crystal & space group & case & method & remark & result & measured \\
\hline
magnesium germanium nitride (MgGeN₂) & R-3m & - & GW (G0W0 from PBE) & - & theoretical band gap 3.7 eV & MgGeN2 (Pna21): band gap 4.28 eV (film, optical transmittance) \\
titanium monoboride (TiB) & P2₁/m & - & SevenNet-l3i5 (machine-learned potential) & - & average volume per atom 11 Å³ per atom & TiB (Pnma): volume 10.67 Å³/atom (diffraction) \\
AlMoV₄ & P4/mmm & - & DFT (LDA) & - & average DOS within approximately ±0.4 eV of the Fermi level 0.983 states/eV per atom & - \\
ordered Cd₀.₈Hg₀.₂S & I-4m2 & - & DFT (r2SCAN) & - & average volume per atom 26 Å³ per atom & - \\
TiNi2 & Cmcm & +1% uniaxial strain along [010] & hybrid DFT (HSE06) & - & lowest optical phonon frequency at Γ (imaginary shown as negative) 79.36 cm-1 & - \\
CuHfScZn & P4mm & - & DFT (r2SCAN) & - & average DOS within approximately ±0.2 eV of the Fermi level 0.941 states/eV per atom; Drude ħω_p (rms average over x, y and z) 3.522 eV; basal-plane Drude plasma energy ħω_p 3.350 eV; Drude plasma energy ħω_p along the c axis 3.843 eV; orientationally averaged ρλ figure of merit 14.53 10⁻¹⁶ Ω m²; in-plane ρ0 × λ (⊥ c) 17.17 10⁻¹⁶ Ω m² & - \\
In₂O₂SnTi₅ & I4/mmm & - & DFT-PBEsol & - & average DOS within approximately ±0.4 eV of the Fermi level 0.827 states/eV per atom; highest Gamma-point phonon wavenumber of the calculated cell 546.3 cm-1 & - \\
triiron aluminide (Fe₃Al) & Fm-3m & +2% biaxial strain in the (001) plane, other dimensions held & SevenNet-0 (machine-learned potential) & - & lowest optical phonon frequency at Γ (imaginary shown as negative) 149.8 cm-1 & - \\
AuLaPd₂ & P4/mmm & - & hybrid DFT (HSE06) & - & average DOS within approximately ±0.2 eV of the Fermi level 0.193 states/eV per atom; Fermi velocity averaged over the Fermi surface 7.142 10⁵ m/s; Voigt–Reuss–Hill shear modulus 23.50 GPa; aggregate Young's modulus Y (VRH) 65.70 GPa; C11 147.2 GPa; C12 102.0 GPa & - \\
Al₅As₂N₂P & R3m & - & DFT (r2SCAN) & - & lattice parameter a 3.615 Å; c-axis length 44.95 Å; mass per unit volume 3.365 g cm⁻³; avg. NN distance rNN 2.123 Å; shortest Al–X distance (X in the first shell) 1.872 Å; largest Al–ligand distance in the first coordination shell 2.420 Å & - \\
silicon diselenide (SiSe₂) & Ibam & at 4 GPa & SevenNet-l3i5+D3(BJ) (machine-learned potential) & doubtful: it relaxed to a cell whose proportions differ from the given one's by over 8% & lowest optical phonon frequency at Γ (imaginary shown as negative) 71.47 cm-1 & - \\
WCo2 & Immm & - & DFT-PBEsol & - & lattice parameter a 2.607 Å; lattice constant b 3.536 Å; c-axis length 7.713 Å; mass per unit volume 14.09 g cm⁻³; avg. NN distance rNN 2.518 Å & - \\
CdCu₂O₃SeSi & Cm & - & r2SCAN+rVV10 & doubtful: it includes the strain energy of another functional's geometry & enthalpy of formation -1.3 eV per atom & - \\
TiPdAl & P63/mmc & - & hybrid DFT (HSE06) & - & enthalpy of formation -0.8 eV per atom & - \\
GaRhS & Pmn2₁ & +2% uniaxial strain along [010] & rMS-RPBEl & - & theoretical band gap 0.3 eV & - \\
In3Al2As4Sb & R3m & - & DFT (LDA) & doubtful: it includes the strain energy of another functional's geometry & enthalpy of formation -0.2 eV per atom & - \\